First-principles data

ZrGe2SiO8 (space group Cmmm) by rigid-ion Morse (force field) → volume per atom 10.0 Å³/atom
In4Ga3As7 (space group R3m), -1% biaxial strain in the (0001) plane by DFT-PBEsol → volume per atom 25.5 Å³/atom
LaYAl2O6 (space group P4/mmm) by MACE-MPA-0+D3(BJ) (machine-learned potential) → volume per atom 10.5 Å³/atom
C3Si5 (space group Amm2) by DFT-PBEsol → volume per atom 12.2 Å³/atom
Sn$_{4}$ZrS$_{10}$ (space group P$\bar{3}$m1), (0001) in-plane biaxial strain of +0.8% by PBE+D3(BJ) → volume per atom 22.6 Å³/atom
HgSnSeTe (space group Pmm2) by DFT-PBEsol → volume per atom 27.4 Å³/atom
galena (PbS) (space group Fm-3m) by AM05 → volume per atom 26.0 Å³/atom [experiment: volume = 25.98 Å³/atom (200 K, diffraction)]
beta-HgS (space group F$\bar{4}$3m) by DFT-PBEsol → volume per atom 25.5 Å³/atom [experiment: volume = 25.05 Å³/atom (diffraction)]
InAgAu$_{3}$ (space group P3m1), (0001) in-plane biaxial strain of +2% by PBE+D3 → volume per atom 20.8 Å³/atom
Cu$_{5}$IrWTi$_{3}$ (space group Amm2), P = 4 GPa by DFT (LDA) → volume per atom 12.8 Å³/atom
CoCu3 (space group Cmme) by DFT-PBEsol → volume per atom 11.2 Å³/atom
HSe (space group P4$_{1}$2$_{1}$2) by DFT (LDA) → volume per atom 16.0 Å³/atom
Ga$_{4}$Te$_{2}$SeS (space group P3m1) by MACE-MPA-0+D3(BJ) (machine-learned potential) → volume per atom 26.4 Å³/atom
ZnCNi3 (space group Pm-3m) by DFT-PBEsol → volume per atom 10.3 Å³/atom
simple cubic Ge by DFT-PBEsol → volume per atom 19.0 Å³/atom [experiment: Ge (Fd-3m): volume = 22.64 Å³/atom (298 K, diffraction)]
Pb$_{7}$SSe$_{3}$Te$_{3}$ (space group Cm) by DFT (LDA) → volume per atom 28.9 Å³/atom
CuVCl$_{2}$F (space group C2/m), P = 3 GPa by BLYP → volume per atom 18.1 Å³/atom
GeBi$_{2}$Te$_{4}$ (space group R$\bar{3}$m) by DFT (LDA) → volume per atom 30.6 Å³/atom [experiment: volume = 29.61 Å³/atom (diffraction)]
WAlN$_{2}$ (space group P$\bar{6}$m2) by DFT-PBEsol → volume per atom 9.5 Å³/atom
ZnMgO$_{2}$ (space group R$\bar{3}$m), -3% uniaxial deformation along [0001] by PET-OMAD-S (machine-learned potential) → volume per atom 9.4 Å³/atom
Ga2Al3P4As (space group Imm2) by MS2 → volume per atom 20.8 Å³/atom
HfZr2TiO8 (space group Pm) by DFT-PBEsol → volume per atom 19.7 Å³/atom
ScInN$_{2}$ (space group P3m1) by DFT (LDA) → volume per atom 14.1 Å³/atom
alpha-Si$_{3}$N$_{4}$, -1.5% uniaxial deformation along [0001] by PET-MAD-S 1.6 (machine-learned potential) → volume per atom 10.3 Å³/atom [experiment: unstrained Si3N4 (P31c): volume = 10.49 Å³/atom (diffraction)]
OsMnTi$_{2}$ (space group Fm$\bar{3}$m), P = 3 GPa by SevenNet-0 (machine-learned potential) → volume per atom 13.9 Å³/atom
SnTiCd$_{2}$O$_{6}$ (space group R3), (0001) in-plane biaxial strain of -1% by PET-OMAD-S (machine-learned potential) → volume per atom 12.3 Å³/atom
AlFe (space group Pm$\bar{3}$m) by CHGNet 0.3.0 (machine-learned potential) → volume per atom 11.8 Å³/atom [experiment: volume = 12.32 Å³/atom (diffraction)]
MnNaAsO$_{4}$ (space group Pnma) by PET-OMat-S (machine-learned potential) (remark: not the ground state) → volume per atom 13.4 Å³/atom [experiment: volume = 12.76 Å³/atom (diffraction)]
ZrCu (space group Cm), (001) in-plane biaxial strain of -1% by EAM (force field) (remark: doubtful: it relaxed to a cell whose proportions differ from the given one's by over 8%) → volume per atom 18.0 Å³/atom
Fe$_{2}$BiTiO$_{6}$ (space group R3), P = 6 GPa by DFT-PBEsol (remark: not the ground state) → volume per atom 11.0 Å³/atom
MoWO$_{6}$ (space group P2$_{1}$/m), (001) in-plane biaxial strain of -1% by DFT-PBEsol → volume per atom 13.8 Å³/atom
WNbTe4 (space group P-6m2, no. 187), -1% uniaxial strain along [11-20] by rev-vdW-DF2 → volume per atom 25.9 Å³/atom